Compound; Symmetry; Case; Theory; Remark; Calculated lowest direct bandgap [eV]; experiment
CsBr; Pm-3m; on the lattice of CsI; PBE0@PBE; -; 5.596; unstrained CsBr (CsCl type, Pm-3m): band gap = 7.3 eV (mostly low-temperature values)
GeF₂ (germanium(II) fluoride); P2₁2₁2₁, #19; -; rev-vdW-DF2; -; 4.415; -
Cu₂AlGaO₄; P3̄m1, #164; -; PBE0; -; 4.859; -
GaAlN₂; P3m1, #156; +3% biaxial strain in the (0001) plane, other dimensions held; B3LYP; -; 4.123; -
W₂MoO₉; Cmmm, #65; -4.5% biaxial strain in the (010) plane, other dimensions held; HSE06@PBE; -; 2.616; -
Na₂Zn₂O₃; P2₁/c, #14; -2.4% biaxial strain in the (100) plane; DFT (r2SCAN); -; 1.641; -
Pb3ZrHf2O9; P4/mmm; at 5 GPa; HSE06@PBE; -; 3.489; -
Ba2CaWO6; I4/m; +2.4% biaxial strain in the (110) plane; HSE06@PBE; -; 4.720; unstrained Ba2CaWO6 (I4/m): optical gap = 3.6 eV (at room temperature, from the onset of optical absorption)
β-tellurium(VI) oxide; -; -; HSE06@PBE; -; 2.409; -
MgSc₂HfO₆; P3̄m1, #164; -; mBJ; -; 4.762; -
Cd₂HgS₃; P3m1, #156; -; GW (G0W0@PBE); -; 0.737; -
defect chalcopyrite zinc gallium sulfide; -; -2% biaxial strain in the (001) plane; HSE06@PBE; -; 3.503; -
cubic zinc(II) selenide; -; -; HSE03; -; 2.309; band gap = 2.67 eV (300 K, direct)
InGa₃Tl₂P₆; P4̄m2, #115; -; DFT (PBE); -; 0.450; -
Ca₂ZnO₃; Immm, #71; +3.6% biaxial strain in the (001) plane; DFT (PBEsol); -; 2.448; -
4H-elemental silicon; P6₃/mmc, #194; -; PBE0; -; 2.728; Si (Fd-3m): smallest direct gap = 3.4 eV (298 K, at Γ)
SnSc₂Te₄; -; 2D sheet; DFT (PBE); -; 1.009; -
GeSi₂O₆; C222, #21; -; DFT (PBE); -; 4.713; -
HfWO5; Pmn21; at 16 GPa; HSE06@PBE; -; 2.460; -
YSc₂Al₂N₅; R3m, #160; at 1.5 GPa; DFT (PBEsol); -; 1.234; -
LuNbO4; P-4m2; -; GW (G0W0@PBE); doubtful: the step to a band edge, which was taken from another method's bands, may not hold here; 1.606; -
Sc₂GaAlO₆; Cm, #8; -3% uniaxial strain along [010]; hybrid DFT (HSE06); -; 4.639; -
Sr2Hf7O16; R-3; -; DFT (PBE); -; 4.699; -
NaSnP; P6₃mc, #186; +3% biaxial strain in the (10-10) plane; hybrid DFT (HSE06); -; 1.484; -
Ga2SeS; P3m1; +1% uniaxial strain along [1-100]; PBE+D3(BJ); -; 0.908; -
LaYAl₂O₆; P3̄m1, #164; -; DFT (PBEsol); -; 3.505; -
WMoTe₄; P6̄m2, #187; +1.2% shear strain between [1-100] and [0001]; HSE06@PBE; -; 1.467; -
Ga2SbB3N6; P3m1; on the lattice of Ga2AlB3N6; revTPSS; -; 0.914; -
Bi4Te3Se3; -; sheet, +1.5% biaxial strain in its plane; WC; -; 1.090; -
BaSrZr₂O₆; Amm2, #38; -; PBE+U; -; 3.578; -
Y₂Ga₂AlInN₆; P1, #1; +1.6% biaxial strain in the (001) plane, other dimensions held; DFT (PBE); -; 2.027; -
GaAl2P2As; Imm2; -; PBE0@PBE; -; 2.888; -